We ran HSE06@PBE on S3 Se1 Sn2 in P3m1, No. 156 (+3% biaxial strain in the (0001) plane, other dimensions held) and found that its theoretical band-gap energy is 1.60 eV.
When BaCaSr2Zn2Bi4 in Cm (+3% biaxial strain in the (001) plane) is calculated with B3PW91, the theoretical band-gap energy is 0.50 eV.
When Co1 Cr1 Pt2 in P4/mmm, No. 123 (+1.5% biaxial strain in the (001) plane) is calculated with HSE12s (remark: doubtful: it relaxed to a cell whose proportions differ from the given one's by over 8%), the theoretical band-gap energy is 0.00 eV.
We ran LDA on C6H8B2Te4 in P-1, No. 2 (at 1 GPa) and found that its theoretical band-gap energy is 1.28 eV.
When C9H7As3 in P-1, No. 2 (at 2 GPa) is calculated with LDA, the theoretical band-gap energy is 0.57 eV.
When RbSbF4 in C2 (on the lattice of CsSbF4) is calculated with mTASK, the theoretical band-gap energy is 6.34 eV.
When Au2 Bi1 In1 in P4/mmm, No. 123 is calculated with LAK, the theoretical band-gap energy is 0.00 eV.
When Al1 In6 P5 Sb2 in R3m, No. 160 (-2.4% biaxial strain in the (0001) plane) is calculated with MS-B86bl, the theoretical band-gap energy is 0.00 eV.
When Al3 As2 B1 P2 in Pm, No. 6 is calculated with PBEsol, the theoretical band-gap energy is 0.44 eV.
When Cr1 Te4 V4 in I4/m, No. 87 is calculated with PBEsol (remark: doubtful: the gap is so narrow that the bands may be crossed or inverted), the theoretical band-gap energy is 0.10 eV.
We ran PBEsol on CsCl-type VRu (at 8 GPa) and found that its theoretical band-gap energy is 0.00 eV. In experiments on VRu (CsCl type, Pm-3m) at ambient pressure, the band gap is 0 eV (a metal, no gap).
We ran TASK on Cu2ZnSiSSe3 in Cc and found that its theoretical band-gap energy is 1.50 eV.
When Cs2 I6 Li1 Y1 in Fm-3m, No. 225 (-1% uniaxial strain along [110]) is calculated with HSE06, the theoretical band-gap energy is 4.03 eV.
We ran HSE06 on Hg1 S3 Te1 Zn3 in R3m, No. 160 (+1.6% biaxial strain in the (0001) plane, other dimensions held) and found that its theoretical band-gap energy is 0.00 eV.
When FeAl in Pm-3m (-1% uniaxial strain along [110]) is calculated with HSE06, the theoretical band-gap energy is 0.00 eV. Experiment gives unstrained FeAl (Pm-3m) a band gap of 0 eV (metallic, no gap).
We ran LAK on Mg4 O7 Zn3 in R-3m, No. 166 (at 4 GPa) and found that its theoretical band-gap energy is 3.51 eV.